Simulation summary

Pd2CuSn (Fm-3m, cubic); BEEF-vdW; volume: 16.2 Å³ per atom
Co4RhNiAl6 (Imm2, orthorhombic), -0.5% strain applied along the [001] axis; r2SCAN meta-GGA (remark: doubtful); volume: 11.8 Å³ per atom
Rb3KCa2Pb2 (Pm, monoclinic); GGA-PBEsol; volume: 49.4 Å³ per atom
BaTaO3 (Pm-3m); PBEsol+U; volume: 13.5 Å³ per atom
MgTa2O6 (P42/mnm); GGA-PBEsol; volume: 11.4 Å³ per atom; vs expt.: volume = 11.38 Å³/atom (diffraction)
Sr3RuFe2O9 (P-3m1, trigonal), -0.5% equibiaxial strain in (11-20); PET-OMat-S (machine-learned potential); volume: 12.3 Å³ per atom
TiW2Al6 (C222, orthorhombic); GGA-PBEsol; volume: 15.5 Å³ per atom
SnTe (Pm-3m), at 2 GPa; PET-OMAD-S (machine-learned potential); volume: 26.4 Å³ per atom; vs expt.: SnTe (Fm-3m) at ambient pressure: volume = 31.11 Å³/atom (diffraction)
BaMnWO6 (P312); BEEF-vdW; volume: 15.0 Å³ per atom
AsSe2 (C2/m), at 4 GPa; PET-MAD-S 1.6+D3(BJ) (machine-learned potential); volume: 22.2 Å³ per atom
AuC6F5 (Cmcm); rev-vdW-DF2; volume: 13.1 Å³ per atom
HfNi2Al5 (I4/mmm, tetragonal); PET-OMat-S (machine-learned potential); volume: 14.6 Å³ per atom
BaCoO2H (P4/mmm, tetragonal); MACE-MPA-0 (machine-learned potential); volume: 12.5 Å³ per atom
Au4Cu3 (I4/mmm, tetragonal); optPBE-vdW; volume: 15.7 Å³ per atom
TiNiCu4Al2 (Pmmm, orthorhombic), +2% equibiaxial strain in (010); GGA-PBEsol; volume: 12.8 Å³ per atom
IrNiSi (P4/nmm, tetragonal), 3 GPa; BEEF-vdW; volume: 12.5 Å³ per atom
C10HgMn2O10 (P-1, triclinic); vdW-DF-C09; volume: 13.9 Å³ per atom; vs expt.: volume = 16.19 Å³/atom (diffraction)
AuC2N3 (Cmcm, orthorhombic); rev-vdW-DF2; volume: 14.0 Å³ per atom
MgTcF6 (R-3), at 5 GPa; r2SCAN meta-GGA; volume: 11.2 Å³ per atom
Ti2Cu2GeSiSb2 (P-4m2); HSE06 hybrid DFT; volume: 16.8 Å³ per atom
Ca3ScAu4 (P4/mmm, tetragonal), -1.5% equibiaxial strain in (001); r2SCAN meta-GGA; volume: 22.1 Å³ per atom
KCN5O2 (Cc, monoclinic), -1.5% equibiaxial strain in (001); PET-MAD-S 1.6 (machine-learned potential); volume: 13.9 Å³ per atom
MnBi2AlO6 (R3, rhombohedral); BEEF-vdW; volume: 12.2 Å³ per atom
V6AlSn (P-3, trigonal); r2SCAN+D3(BJ)-ATM; volume: 14.2 Å³ per atom
BaCaAg2As2 (P-3m1, trigonal), -1.5% strain applied along the [11-20] axis; BEEF-vdW; volume: 25.8 Å³ per atom
CaCrF6 (R-3, rhombohedral); BEEF-vdW; volume: 15.1 Å³ per atom; vs expt.: volume = 14.54 Å³/atom (diffraction)
MoS3 (molybdenum trisulphide) (Pnma, orthorhombic), +1.2% equibiaxial strain in (001); rev-vdW-DF2; volume: 24.1 Å³ per atom
HfSi2O6 (C222, orthorhombic), 20 GPa; GGA-PBEsol; volume: 10.2 Å³ per atom
GaNbO4 (gallium niobate) (C2/m, monoclinic), +0.75% strain applied along the [100] axis; r2SCAN meta-GGA; volume: 12.5 Å³ per atom; vs expt.: unstrained GaNbO4 (C2): volume = 12.59 Å³/atom (diffraction)
B2 CoGa (Pm-3m), +2.4% uniaxial strain along [001]; GGA-PBEsol; volume: 11.5 Å³ per atom; vs expt.: unstrained CoGa (Pm-3m): volume = 11.92 Å³/atom (diffraction)
C6H4S4 (P-1), at 0.5 GPa; r2SCAN+rVV10; volume: 13.5 Å³ per atom; vs expt.: C6H4S4 (P-1) at ambient pressure: volume = 14.46 Å³/atom (100 K, diffraction)
YRh2GaSn (P4/nmm, tetragonal); r2SCAN meta-GGA; volume: 19.3 Å³ per atom